HfNb₇C₂N₆ (Pmm2), -2.4% biaxial strain in the (100) plane
functional: r2SCAN
unit-cell edge length a: 4.453 Å
lattice constant b: 4.312 Å
lattice constant c: 8.802 Å
theoretical density: 9.207 g cm⁻³
mean nearest-neighbor separation: 2.161 Å
shortest Nb–neighbor distance in the first coordination shell: 2.156 Å

GeTi₃O₈ (R3m), +3.6% biaxial strain in the (0001) plane
functional: PBEsol
unit-cell edge length a: 6.037 Å
lattice constant c: 27.42 Å
theoretical density: 1.981 g cm⁻³
mean nearest-neighbor separation: 1.786 Å
shortest Ti–neighbor distance in the first coordination shell: 1.783 Å
maximum first-shell Ti–neighbour separation r_max: 1.840 Å

Ca₂Nb₃Co₈Ni₆ (R-3m)
functional: PBE
unit-cell edge length a: 8.642 Å
lattice constant c: 12.52 Å

HfTiI₈ (P2), +0.5% uniaxial strain along [100]
functional: PBE+D3(BJ)
unit-cell edge length a: 6.924 Å
lattice constant b: 8.221 Å
lattice constant c: 7.059 Å
theoretical density: 5.407 g cm⁻³
mean nearest-neighbor separation: 2.709 Å
shortest Ti–neighbor distance in the first coordination shell: 2.579 Å

NbCo₂ (Fd-3m), -0.5% biaxial strain in the (111) plane
functional: PBEsol
unit-cell edge length a: 6.622 Å
theoretical density: 9.643 g cm⁻³
mean nearest-neighbor separation: 2.471 Å
shortest Co–neighbor distance in the first coordination shell: 2.334 Å
maximum first-shell Co–neighbour separation r_max: 2.348 Å
strain component in the direction normal to (111): 0.357 %
measured: unstrained NbCo2 (MgCu2 type (C15), Fd-3m): a = 6.75 Å

HfZrSn₂Se₈, atomically thin sheet
functional: PBEsol
unit-cell edge length a: 7.408 Å
lattice constant b: 13.34 Å
mean nearest-neighbor separation: 2.675 Å
thickness t measured between outermost atomic centres: 3.190 Å

ZrPtS₄ (P2/m)
functional: r²SCAN+D3(BJ)
unit-cell edge length a: 5.774 Å
lattice constant b: 3.615 Å
lattice constant c: 5.919 Å
theoretical density: 5.577 g cm⁻³
mean nearest-neighbor separation: 2.446 Å
angle between the a and c axes of the conventional cell: 92.19 degrees

AuI₂Cl (Cmcm), at 1.5 GPa
functional: PBE
unit-cell edge length a: 4.198 Å
lattice constant b: 11.13 Å
lattice constant c: 10.79 Å
theoretical density: 6.400 g cm⁻³
mean nearest-neighbor separation: 2.667 Å
average distance from the I site to its 3 nearest neighbors: 2.914 Å

Ti₂VPtSi₄ (Pm), at 4 GPa
functional: PBEsol
unit-cell edge length a: 4.662 Å
lattice constant b: 3.623 Å
lattice constant c: 6.681 Å
theoretical density: 6.762 g cm⁻³
mean nearest-neighbor separation: 2.438 Å

CrPtSi (Pnma)
functional: PBE
unit-cell edge length a: 6.206 Å
lattice constant b: 3.801 Å
lattice constant c: 7.397 Å
measured: a = 6.164, b = 3.808, c = 7.267 Å (powder XRD, on the paper's own axes)

HfZrN2 (C2/m), +1.6% biaxial strain in the (010) plane
functional: PBEsol
unit-cell edge length a: 10.77 Å
lattice constant b: 3.159 Å
lattice constant c: 5.642 Å
theoretical density: 10.46 g cm⁻³
mean nearest-neighbor separation: 2.253 Å
shortest Zr–neighbor distance in the first coordination shell: 2.277 Å

BaAl₂TiO₆ (P4/mmm)
functional: PBE
unit-cell edge length a: 3.759 Å
lattice constant c: 7.466 Å
theoretical density: 5.275 g cm⁻³
mean nearest-neighbor separation: 1.999 Å

HfPtSi₂ (Pmn2₁)
functional: PBE
unit-cell edge length a: 4.103 Å
lattice constant b: 5.770 Å
lattice constant c: 5.295 Å
theoretical density: 11.38 g cm⁻³
mean nearest-neighbor separation: 2.596 Å
shortest Pt–neighbor distance in the first coordination shell: 2.540 Å

beta-NaFeO2-type lithium indium diselenide, -1% biaxial strain in the (010) plane
functional: PBEsol
unit-cell edge length a: 7.151 Å
lattice constant b: 8.516 Å
lattice constant c: 6.749 Å
theoretical density: 4.521 g cm⁻³
mean nearest-neighbor separation: 2.531 Å
shortest In–neighbor distance in the first coordination shell: 2.582 Å
measured: LiInSe2 (Pna21): a = 7.195 Å (powder X-ray diffraction, on the paper's own axes); unstrained LiInSe2 (orthorhombic, Pna21): density = 4.47 g/cm³

Ho2Co3Si10 (P4/mbm)
functional: PBE
unit-cell edge length a: 8.320 Å
lattice constant c: 6.439 Å

Cd3Hg3S4Se2 (Cm), -1.6% uniaxial strain along [100]
functional: PBEsol
unit-cell edge length a: 21.53 Å
lattice constant b: 4.239 Å
lattice constant c: 6.870 Å
theoretical density: 6.489 g cm⁻³
mean nearest-neighbor separation: 2.547 Å
shortest Se–neighbor distance in the first coordination shell: 2.614 Å